MnCo3Ga2 (P-3m1), at 6 GPa / MACE-MPA-0 (machine-learned potential) / mean atomic volume 11.5 Å³/atom
Sc3HfAg4 (P4/mmm, tetragonal) / PBEsol / mean atomic volume 19.2 Å³/atom
germanium(IV) sulfide (P42/nmc, tetragonal) / LDA / mean atomic volume 20.8 Å³/atom [experiment: GeS2 (I-42d): volume 22.88 Å³/atom (diffraction)]
KCaClBr2 (Cmcm, orthorhombic) / r2SCAN / mean atomic volume 30.7 Å³/atom
Os4Al (I4/m, tetragonal) / r2SCAN / mean atomic volume 14.0 Å³/atom
Fe2IrRh3Pt3 (Cm, monoclinic) / SevenNet-l3i5 (machine-learned potential) (remark: not the ground state) / mean atomic volume 14.3 Å³/atom
BiGaTeO6 (P312, trigonal) / PET-OMAD-S+D3(BJ) (machine-learned potential) / mean atomic volume 12.9 Å³/atom
anatase (titania), biaxial ε_∥ = -1%, (001) plane / PBEsol / mean atomic volume 11.3 Å³/atom [experiment: unstrained TiO2 (I41/amd): volume 11.36 Å³/atom (diffraction)]
VCd3 (Pm-3m, cubic) / PBEsol / mean atomic volume 18.8 Å³/atom
Ge2Si3C2 (R3m, rhombohedral), at a pressure of 3 GPa / PBEsol / mean atomic volume 14.3 Å³/atom
NbAu (P4/mmm) / HSE06 / mean atomic volume 17.2 Å³/atom
potassium pentaselenide (C2/m, monoclinic), at a pressure of 4 GPa / PBEsol / mean atomic volume 24.4 Å³/atom
HfTi2Pt4Sb4 (Fmm2, orthorhombic) / r2SCAN / mean atomic volume 21.9 Å³/atom
Ta8Pt (I4/mmm, tetragonal) / PET-MAD-S 1.6 (machine-learned potential) / mean atomic volume 17.6 Å³/atom
Zn2Al3GaTe8 (C2, monoclinic) / r2SCAN / mean atomic volume 31.0 Å³/atom
TlTaF6 (R-3, rhombohedral) / PBEsol / mean atomic volume 22.9 Å³/atom
TiCoPtAl (F-43m, cubic) / WC / mean atomic volume 13.7 Å³/atom
SrHg2Ga2 (P4/nmm, tetragonal) / PBEsol / mean atomic volume 23.2 Å³/atom
CoAl2Ge2 (C2/m, monoclinic) / MACE-MPA-0 (machine-learned potential) / mean atomic volume 15.6 Å³/atom
KHCl2 (R-3m, rhombohedral) / rev-vdW-DF2 / mean atomic volume 30.2 Å³/atom
CuZnAlO3 (P3m1, trigonal) / rev-vdW-DF2 / mean atomic volume 9.9 Å³/atom
SrAuPb2Ge (I4mm, tetragonal) / BEEF-vdW / mean atomic volume 29.9 Å³/atom
Pb2AlNbO6 (Fm-3m, cubic) / HSE06 / mean atomic volume 12.0 Å³/atom
MgHg4S2Se3 (Imm2, orthorhombic) / PBEsol / mean atomic volume 27.0 Å³/atom
Pd6CuAuIn2 (P-1, triclinic), biaxial ε_∥ = -1.6%, (001) plane / PBEsol / mean atomic volume 15.1 Å³/atom
InAl3O6 (C2/m, monoclinic) / TPSS / mean atomic volume 10.9 Å³/atom
BeHg2Te2Se (Cm, monoclinic) / r2SCAN / mean atomic volume 29.0 Å³/atom
Sc2Ti3N4 (P-3m1, trigonal), biaxial ε_∥ = +2%, (0001) plane / MACE-MPA-0 (machine-learned potential) / mean atomic volume 11.7 Å³/atom
B20 nickel monosilicide / PBEsol / mean atomic volume 11.2 Å³/atom [experiment: NiSi (Pnma): volume 12.10 Å³/atom (diffraction)]
FeMo (Pm-3m, cubic) / PET-OMat-S (machine-learned potential) / mean atomic volume 13.6 Å³/atom
GeSi2C2Sn (I-4m2) / HSE06 / mean atomic volume 15.4 Å³/atom
CsNaPdSe2 (Imm2, orthorhombic) / MACE-MPA-0 (machine-learned potential) / mean atomic volume 30.3 Å³/atom